1. hexagonal HfZrN$_2$ in P$\bar{6}$m2: PET-OMat-S (machine-learned potential) lowest optical phonon at the zone centre (negative if imaginary) 119.5 cm⁻¹
2. Hf3TiNb2N6 in C2/m, +3% uniaxial strain along [001]: PBE density of states within about 0.4 eV of the Fermi level 0.374 states/eV per atom, energy relative to the unstrained cell 10.20 meV/atom, uniaxial stress, positive in tension 9.739 GPa
3. rhombohedral Sc$_3$InO$_6$ in R3: PBEsol volume 11.8 Å³ per atom
4. orthorhombic SiGeO$_4$ in Cmmm, in the TiGeO$_4$ lattice: PBE (remark: without LO-TO splitting) highest zone-center phonon 708 cm⁻¹
5. cubic AuSiAs in F$\bar{4}$3m, in the NiSiAs lattice: WC (remark: doubtful) density of states within about 0.2 eV of the Fermi level 0.138 states/eV per atom
6. orthorhombic Si$_5$C$_3$Ge$_2$ in Imm2, pressurized to 3 GPa: LDA lattice constant a 3.074 Å, lattice constant b 3.570 Å, lattice constant c 25.28 Å, density 3.851 g/cm³, mean distance to the nearest neighbour 1.995 Å, shortest distance from C to its first shell of neighbours 1.840 Å
7. orthorhombic W$_2$CoB$_2$ in Immm, -1% [100] uniaxial strain: PBEsol volume 10.1 Å³ per atom; vs observed: unstrained W2CoB2 (Immm): volume = 10.26 Å³/atom (diffraction)
8. Pb2NiWO6 in I4/m: MACE-MPA-0 (machine-learned potential) (remark: without LO-TO splitting) highest zone-center phonon 794 cm⁻¹
9. TiNb2N3 in I4/mmm, -1% uniaxial strain along [110]: PBE mean transverse strain 0.158 %
10. tetragonal Sn$_2$STe in P4/mmm, pressurized to 0.5 GPa: RPBE calculated band gap 0.00 eV
11. hexagonal Ta$_2$Sb in P6$_3$/mmc: MACE-MPA-0 (machine-learned potential) volume 19.0 Å³ per atom
12. Li2BiAsF12 in P-1, -0.5% uniaxial strain along [001]: PBE longest distance from Li to its first shell of neighbours 2.134 Å, mean transverse strain 0.044 %
13. RuNiSr₃O₆ in R3̄c, rhombohedral: PBE+U lattice constant a 9.699 Å, lattice constant c 11.18 Å
14. indium monoselenide, atomically thin sheet, in-plane strain: -0.75%, biaxial: TPSS electron affinity 4.31 eV
15. tetragonal InGa$_2$P$_3$ in I$\bar{4}$m2, +4.5% shear, axes [100] and [001]: HSE06@PBE calculated smallest direct gap 1.864 eV
16. orthorhombic Ca$_2$GaSi in Amm2: PBEsol formation energy -0.55 eV per atom